Calculated properties

crystal & space group & case & method & remark & result & experiment \\
\hline
titania (TiO$_{2}$) & P4$_{2}$/nmc, tetragonal & on the lattice of HfO2 & PBE & doubtful & lowest Γ-point phonon frequency excluding acoustic modes (imaginary reported as negative) -135.7 cm^-1 & - \\
GeZr$_{2}$O$_{6}$ & Immm, orthorhombic & - & MACE-MPA-0 (machine-learned potential) & without LO-TO splitting & highest-frequency Γ mode without LO–TO splitting 607 cm^-1 & - \\
normal spinel magnesium orthostannate & - & - & PBEsol & without LO-TO splitting & highest-frequency Γ mode without LO–TO splitting 700 cm^-1 & - \\
intermetallic Ru$_{5}$Pt$_{3}$ & P$\bar{6}$m2, hexagonal & - & optB88-vdW & - & D(E) averaged from about 0.2 eV below to about 0.2 eV above E$_{F}$ 1.123 states/eV per atom & - \\
sodium tungsten oxide (Na$_{2}$W$_{3}$O$_{9}$) & P$\bar{3}$m1, trigonal & - & PBEsol & - & cell parameter a 5.453 Å; lattice parameter c 6.677 Å; density 7.162 g cm⁻³; average distance from each atom to its closest neighbor 2.033 Å & - \\
HgZn3Te4 & P3m1 & +3% biaxial strain in the (11-20) plane, other dimensions held & PBEsol & - & energy relative to the unstrained structure 15.95 meV atom⁻¹; ⟨σ$_{∥}$⟩ (tension positive) 2.967 GPa & - \\
titanium cobalt nickel silicide (Ti$_{2}$CoNiSi$_{2}$) & Amm2, orthorhombic & -1.5% biaxial strain in the (010) plane & PBEsol & - & cell parameter a 7.210 Å; b-axis length 10.53 Å; lattice parameter c 5.905 Å; density 5.992 g cm⁻³; average distance from each atom to its closest neighbor 2.371 Å; d$_{min}$(Co–first shell) 2.287 Å & - \\
magnesium cadmium zinc oxide (MgCdZnO$_{3}$) & P3m1, trigonal & +1% biaxial strain in the (0001) plane, other dimensions held & PBEsol & - & lowest Γ-point phonon frequency excluding acoustic modes (imaginary reported as negative) 35.13 cm^-1 & - \\
cubic perovskite SRO & - & - & PBE & - & magnetization M 0.32 μB per atom & SrRuO3 (perovskite): saturation moment per atom = 0.32 μB (approximate, ground state) \\
titanium molybdenum nitride (Ti$_{4}$MoN$_{5}$) & R$\bar{3}$m, rhombohedral & - & PET-OMat-S (machine-learned potential) & - & Voigt–Reuss–Hill shear modulus 133.0 GPa; E$_{Hill}$ 345.2 GPa; C$_{11}$ 447.7 GPa; C$_{12}$ 175.2 GPa; C$_{13}$ 224.0 GPa; C$_{33}$ 422.1 GPa & - \\
AuAlTeSe & Pmm2, orthorhombic & at 2 GPa & PBE+D3(BJ) & - & first-shell Te bond distance (max.) 2.777 Å; relative volume variation -4.903 % & - \\
MgCu2-type ScAl$_{2}$ & - & - & PBE & - & D(E) averaged from about 0.2 eV below to about 0.2 eV above E$_{F}$ 0.617 states/eV per atom & - \\
intermetallic PdNi$_{2}$ & P6$_{3}$/mmc, hexagonal & - & SevenNet-l3i5 (machine-learned potential) & - & average volume per atom 12.7 A^3/atom & - \\
tin silicide (Sn$_{5}$Si$_{7}$) & Cm, monoclinic & on the lattice of Ge5Si7 & PBE & - & D(E) averaged from about 0.4 eV below to about 0.4 eV above E$_{F}$ 0.073 states/eV per atom & - \\
scandium indium nitride (ScInN$_{2}$) & R$\bar{3}$m, rhombohedral & - & PBE & doubtful: it includes the strain energy of another functional's geometry & formation energy -0.80 eV per atom & - \\
aluminium niobate (AlNbO$_{4}$) & P$\bar{4}$m2, tetragonal & - & PET-OMAD-S (machine-learned potential) & without LO-TO splitting & highest-frequency Γ mode without LO–TO splitting 717 cm^-1 & - \\
GaBP2 & P-4m2 & - & HSE06@PBE & - & calculated energy band gap 1.05 eV & - \\
AlGaSe$_{2}$Te & R3m, rhombohedral & - & r²SCAN+D3(BJ)-ATM & - & DOS(E$_{F}$) 0.238 states/eV per atom & - \\
Ba$_{2}$NiB$_{6}$O$_{12}$ & R$\bar{3}$, rhombohedral & - & PBE & - & calculated energy band gap 1.79 eV & - \\
Sr2SnRuO6 & I4/m & - & vdW-DF & - & magnetization M 0.20 μB per atom & - \\
SnSi4C3Ge2 & I-4m2 & - & GFN1-xTB (tight binding) & - & D(E) averaged from about 0.2 eV below to about 0.2 eV above E$_{F}$ 0.100 states/eV per atom & - \\
GeSnO$_{3}$ & Amm2, orthorhombic & - & HSEsol & - & calculated minimum vertical band gap 3.459 eV & - \\
Ga2NP & R3m & - & PBE+D3(BJ) & - & average volume per atom 15.8 A^3/atom & - \\
lead magnesium sulfide (PbMgS$_{2}$) & I4/mcm, tetragonal & - & PET-OMAD-S (machine-learned potential) & - & average volume per atom 21.1 A^3/atom & - \\
nickel(II) orthosilicate spinel & - & spins alternating (001) planes & rSCAN & - & magnetization M 0.00 μB per atom & - \\
intermetallic WTiAl$_{10}$ & P312, trigonal & -2% uniaxial strain along [0001] & PBE & doubtful & D(E) averaged from about 0.4 eV below to about 0.4 eV above E$_{F}$ 0.469 states/eV per atom & - \\
yttrium lutetium scandium oxide (Y$_{2}$LuScO$_{6}$) & P$\bar{6}$m2, hexagonal & - & LDA & - & calculated energy band gap 2.99 eV & - \\
strontium hafnium zinc germanide (SrHfZn$_{6}$Ge$_{3}$) & P$\bar{6}$, hexagonal & - & BLYP & - & average volume per atom 19.0 A^3/atom & - \\
thenardite-type silver sulphate & - & - & PBEsol & - & directionally averaged hole effective mass (harmonic mean) 1.169 mₑ & - \\
β-NiGa & - & - & PBE & - & density 8.568 g cm⁻³; average distance from each atom to its closest neighbor 2.529 Å; cell parameter a 2.920 Å; average of the 8 shortest interatomic distances from the Ni site 2.529 Å & a = 2.88 Å (CsCl type) \\
zinc silicate (Zn$_{2}$SiO$_{4}$) & I4/mmm, tetragonal & - & PBE & - & average volume per atom 9.5 A^3/atom & Zn2SiO4 (R-3): volume = 12.42 Å³/atom (diffraction) \\
tungsten molybdenum oxide (WMoO$_{6}$) & Pmm2, orthorhombic & - & PET-OMat-S (machine-learned potential) & - & lowest Γ-point phonon frequency excluding acoustic modes (imaginary reported as negative) -278.1 cm^-1 & - \\